r2SCAN+D3(BJ) run on Rb5NaSe3 [P-62m] (remark: doubtful: it includes the strain energy of another functional's geometry) finished: formation energy = -1.12 eV per atom
PBEsol run on SiO2 [P41212], at 5 GPa (remark: doubtful: it includes the strain energy of another functional's geometry) finished: enthalpy relative to the P6222 structure = -25.46 meV/atom
PBEsol run on MnZnTe2 [R3m] (remark: not the ground state) finished: largest spin moment on one atom = 4.119 μB, energy relative to the P-3m1 structure = -86.87 meV/atom
B3LYP run on titanium dioxide (TiO2) [P6222], +2% (10-10) biaxial strain, out-of-plane dimension fixed finished: calculated band gap = 4.93 eV [expt.: unstrained TiO2 (I41/amd): band gap = 3.4 eV]